* CsKSeS [#156]: PET-MAD-S 1.6 (machine-learned potential) (remark: without LO-TO splitting) highest-frequency Γ mode without LO–TO splitting 369 1/cm
* AgInAt4 [I-4]: DFT-LDA (remark: without LO-TO splitting) highest-frequency Γ mode without LO–TO splitting 156 1/cm
* Cd3Hg2Se5 [R3m], +1% biaxial strain in the (10-10) plane: DFT (r2SCAN) (remark: without LO-TO splitting) highest-frequency Γ mode without LO–TO splitting 190 1/cm
* HfNb2Mo3 [#38]: DFT (PBEsol) (remark: without LO-TO splitting) highest-frequency Γ mode without LO–TO splitting 236 1/cm
* LiI [P63/mmc]: DFT (r2SCAN) (remark: without LO-TO splitting) highest-frequency Γ mode without LO–TO splitting 266 1/cm; vs measured: LiI (Fm-3m): highest zone-centre phonon = 144 cm⁻¹ (film, far-infrared transmission)
* SnGe7Si4 [#1], +0.8% (001) biaxial strain: DFT (r2SCAN) (remark: without LO-TO splitting) highest-frequency Γ mode without LO–TO splitting 460 1/cm
* Ag4Cu [I4/mmm]: DFT (PBEsol) (remark: without LO-TO splitting) highest-frequency Γ mode without LO–TO splitting 199 1/cm
* Zn5S2SeTe2 [C2/m]: DFT (PBEsol) (remark: without LO-TO splitting) highest-frequency Γ mode without LO–TO splitting 249 1/cm
* TiNbCN [#123]: DFT-LDA (remark: without LO-TO splitting) highest-frequency Γ mode without LO–TO splitting 622 1/cm
* cubic TiS2: DFT (PBEsol) (remark: without LO-TO splitting) highest-frequency Γ mode without LO–TO splitting 379 1/cm
* SnZnSe2 [#8]: PET-OMAD-S (machine-learned potential) (remark: without LO-TO splitting) highest-frequency Γ mode without LO–TO splitting 223 1/cm
* MgZn7SSe7 [#156]: PET-OMAD-S (machine-learned potential) (remark: without LO-TO splitting) highest-frequency Γ mode without LO–TO splitting 335 1/cm
* BAl2P2As [#156]: DFT (PBEsol) (remark: without LO-TO splitting) highest-frequency Γ mode without LO–TO splitting 647 1/cm
* Fe2Pd4CuPt [Cmmm], at 8 GPa: DFT (PBEsol) (remark: without LO-TO splitting) highest-frequency Γ mode without LO–TO splitting 271 1/cm
* CaAu5Zn [#119]: PET-OMat-S (machine-learned potential) (remark: without LO-TO splitting) highest-frequency Γ mode without LO–TO splitting 180 1/cm
* In4AsSb3 [#156]: DFT (PBEsol) (remark: without LO-TO splitting) highest-frequency Γ mode without LO–TO splitting 203 1/cm
* La2NiP2 [I4/mmm], +3% biaxial strain in the (100) plane: DFT (r2SCAN) (remark: without LO-TO splitting) highest-frequency Γ mode without LO–TO splitting 378 1/cm
* Cd3HgTe4 [#160], pressure: 0.5 GPa: Stillinger-Weber (force field) (remark: without LO-TO splitting) highest-frequency Γ mode without LO–TO splitting 204 1/cm
* Sr2CN2BrI [#8]: PET-MAD-S 1.6 (machine-learned potential) (remark: without LO-TO splitting) highest-frequency Γ mode without LO–TO splitting 1957 1/cm
* Sc2MgSe4 [#160]: SevenNet-l3i5 (machine-learned potential) (remark: without LO-TO splitting) highest-frequency Γ mode without LO–TO splitting 287 1/cm
* ZnS [#156], +1% (10-10) biaxial strain: hybrid DFT (HSE06) (remark: without LO-TO splitting) highest-frequency Γ mode without LO–TO splitting 339 1/cm; vs measured: unstrained ZnS (F-43m): highest zone-centre phonon = 277 cm⁻¹ (Raman scattering at room temperature)
* Li2ZnThTe4 [#10]: DFT (r2SCAN) (remark: without LO-TO splitting) highest-frequency Γ mode without LO–TO splitting 276 1/cm
* As2Ga2AlSb5 [R3m]: DFT (r2SCAN) (remark: without LO-TO splitting) highest-frequency Γ mode without LO–TO splitting 328 1/cm
* Y2Ga [#140]: DFT (PBEsol) (remark: without LO-TO splitting) highest-frequency Γ mode without LO–TO splitting 166 1/cm
* LiBa4CuC2O10 [I-42m], +1.5% uniaxial strain along [100], other dimensions held: hybrid DFT (HSE06) (remark: without LO-TO splitting) highest-frequency Γ mode without LO–TO splitting 1496 1/cm
* KHF2 [#166]: SevenNet-0 (machine-learned potential) (remark: without LO-TO splitting) highest-frequency Γ mode without LO–TO splitting 1538 1/cm; vs measured: KHF2 (I4/mcm): highest zone-centre phonon = 1450 cm⁻¹ (infrared absorption between 90 and 293 K)
* FePdPt2 [#123], uniaxially strained by +0.75% along [110]: PET-OMat-S (machine-learned potential) (remark: without LO-TO splitting) highest-frequency Γ mode without LO–TO splitting 205 1/cm
* Pd7Ga [Fm-3m]: MACE-MPA-0 (machine-learned potential) (remark: without LO-TO splitting) highest-frequency Γ mode without LO–TO splitting 222 1/cm
* Mg2CdZn2Se5 [R3m]: DFT (r2SCAN) (remark: without LO-TO splitting) highest-frequency Γ mode without LO–TO splitting 329 1/cm
* Ag2Bi2SeTe3 [C2/m]: DFT (PBEsol) (remark: without LO-TO splitting) highest-frequency Γ mode without LO–TO splitting 139 1/cm
* CdZnSSe [#156], -2.4% (0001) biaxial strain: PET-MAD-S 1.6 (machine-learned potential) (remark: without LO-TO splitting) highest-frequency Γ mode without LO–TO splitting 343 1/cm
* Ag3SbO4 [P-43n], +1% uniaxial strain along [110]: PET-OMat-S (machine-learned potential) (remark: without LO-TO splitting) highest-frequency Γ mode without LO–TO splitting 644 1/cm